## MoSeTe in R3m, nanosheet, 3L
LDA results
remark: doubtful
ionization potential: 5.62 eV

## SnBiSbTe4 in R3m, nanosheet, 2L
SCAN results
ionization potential: 4.88 eV

## LiBO2 in I-42d, (110) surface, 7.4 Å film
rSCAN results
ionization potential: 6.90 eV

## wurtzite MgO in P63mc, (11-20) surface, 13.2 Å film
r2SCAN+D4 results
ionization potential: 5.86 eV
measured: MgO (Fm-3m): ionisation energy = 6.7 eV (MIES)

## InTe in P6_3/mmc, nanosheet, 2L
LDA results
ionization potential: 5.29 eV

## Ga2Al2P3As in Cm, (010) facet, 5.9-Å-thick slab
RPBE results
ionization potential: 5.57 eV

## B2NP in R3m, (11-20) surface, 8.7 Å film
revPBE results
ionization potential: 4.83 eV

## AlVC2 in P6_3mc, (11-20) facet, 4.9-Å-thick slab
revPBE results
ionization potential: 4.19 eV

## CaCdI4 in P2/m, nanosheet, 2L
PBE+D3 results
ionization potential: 6.35 eV

## 3C-SiC in F-43m, (110) facet, hydrogen-terminated film, 10.8 Å thick
PBE+D3(BJ) results
ionization potential: 5.10 eV

## Ga2AlPAs2 in I-4m2, (100) facet, 4.0-Å-thick slab
PW91 results
ionization potential: 5.46 eV

## Sb2SSeTe in R3m, nanosheet, number of layers: 1
PBEsol+D3 results
remark: doubtful
ionization potential: 5.30 eV

## beta-Si3N4, (0001) facet, 4.3-Å-thick slab
RPBE results
ionization potential: 5.65 eV

## Ba5P4 in Pnma, (001) surface, 8.4 Å film
r2SCAN results
ionization potential: 2.13 eV

## LaCuOS in P4/nmm, (100) facet, 7.9-Å-thick slab
HSE06 results
ionization potential: 4.59 eV

## zinc-blende GaAs, (110) facet, 16.0-Å-thick slab
PBE results
ionization potential: 4.80 eV
measured: ionisation energy = 5.47 eV ((110) face)